Compound & Space group & System & Functional & Remark & Result & experiment \\
\hline
BaPt$_{2}$As & I$\bar{4}$2d, No. 122 & -1% uniaxial strain along [110] & r2SCAN & - & E(ε) − E(0) 0.298 meV/atom; uniaxial stress (+ tensile, − compressive) -0.344 GPa & - \\
HgAlSeBr & Cm, No. 8 & - & MACE-MPA-0 (machine-learned potential) & doubtful & heat of formation -0.76 eV per atom & - \\
SrMnF$_{6}$ & R$\bar{3}$m, No. 166 & - & vdW-DF-C09 & - & maximum site-projected spin moment 2.635 Bohr magnetons & - \\
VGe & P2$_{1}$3, No. 198 & - & PBEsol & - & average DOS within approximately ±0.2 eV of the Fermi level 0.530 states/eV per atom & - \\
Ta2WAl3 & R-3m & - & SevenNet-l3i5 (machine-learned potential) & - & heat of formation -0.24 eV per atom & - \\
Al$_{2}$NP & Pmc2$_{1}$, No. 26 & -1.5% uniaxial strain along [010] & r2SCAN & - & lattice parameter a 3.483 Å; unit cell dimension b 5.950 Å; unit cell dimension c 5.636 Å; crystal density 2.813 g/cm^3; average nearest-neighbor distance ⟨d$_{NN}$⟩ 2.021 Å; minimum first-shell distance around N 1.906 Å & - \\
RhCu2Al4 & Cmmm & - & OFR2 & - & V/N 14.1 Å^3/atom & - \\
Ni$_{5}$Al$_{3}$ & Cmmm, No. 65 & - & r2SCAN & - & V/N 11.4 Å^3/atom & - \\
Sr$_{2}$PtAl & R3m, No. 160 & +2% uniaxial strain along [11-20] & r2SCAN & - & lattice parameter a 4.318 Å; unit cell dimension c 25.05 Å; crystal density 4.819 g/cm^3; average nearest-neighbor distance ⟨d$_{NN}$⟩ 2.873 Å; minimum first-shell distance around Al 2.495 Å; longest center-to-vertex distance in the Al coordination polyhedron 2.522 Å & - \\
Zn$_{2}$Ga$_{2}$Sn$_{2}$Sb$_{5}$P & C2, No. 5 & - & PET-OMat-S (machine-learned potential) & - & heat of formation -0.06 eV per atom & - \\
anatase TiO2 & I41/amd & +1.5% uniaxial strain along [100] & PBEsol+U & - & V/N 11.7 Å^3/atom & unstrained TiO2 (I41/amd): volume 12.01 Å³/atom (diffraction) \\
Co$_{2}$PtPd & P4/mmm, No. 123 & - & HSE06 & doubtful: the cell isn't fully relaxed & bulk elastic modulus 139 GPa & - \\
Al$_{4}$TeSe$_{2}$S & Pm, No. 6 & - & M06 & - & theoretical min. direct gap 2.623 eV & - \\
Ba2CuZnAl2 & P-6m2 & - & HSE06 & - & theoretical band gap E$_{g}$ 0.00 eV & - \\
Ca2Zn2O2SeTe & P3m1 & - & r2SCAN & - & hole conductivity effective mass (directional harmonic mean) 0.324 mₑ & - \\
KNa2As & R3m & - & HSE06 & - & theoretical min. direct gap 0.485 eV & - \\
Hf$_{4}$ZnO$_{2}$S & P$\bar{6}$m2, No. 187 & - & HISS & - & average DOS within approximately ±0.2 eV of the Fermi level 0.480 states/eV per atom & - \\
MgTiIrIn & F$\bar{4}$3m, No. 216 & - & PET-OMat-S (machine-learned potential) & - & V/N 16.9 Å^3/atom & - \\
Ga$_{3}$P$_{2}$Sb & Imm2, No. 44 & - & PBEsol & - & crystal density 4.823 g/cm^3; average nearest-neighbor distance ⟨d$_{NN}$⟩ 2.396 Å; lattice parameter a 3.995 Å; unit cell dimension b 11.98 Å; unit cell dimension c 5.652 Å; mean Ga-site bond distance (CN = 4) 2.452 Å & - \\
InAl$_{2}$NP$_{2}$ & I$\bar{4}$m2, No. 119 & - & TPSSh & - & theoretical band gap E$_{g}$ 0.91 eV & - \\
GaAl$_{2}$P$_{3}$ & I$\bar{4}$m2, No. 119 & - & MS-B86bl & - & theoretical band gap E$_{g}$ 1.93 eV & - \\
InGaO$_{3}$ II & - & +2.25% shear strain between [0001] and [11-20] & r2SCAN & - & average nearest-neighbor distance ⟨d$_{NN}$⟩ 1.985 Å; minimum first-shell distance around Ga 1.917 Å; longest center-to-vertex distance in the Ga coordination polyhedron 1.958 Å & - \\
Be$_{2}$Zn$_{3}$S$_{4}$Se & I$\bar{4}$m2, No. 119 & +2.4% shear strain between [100] and [001] & HSE06 & - & theoretical min. direct gap 3.883 eV & - \\
NaPtPS$_{4}$ & I4/mcm, No. 140 & at 1 GPa & r2SCAN & - & volumetric strain -4.536 % & - \\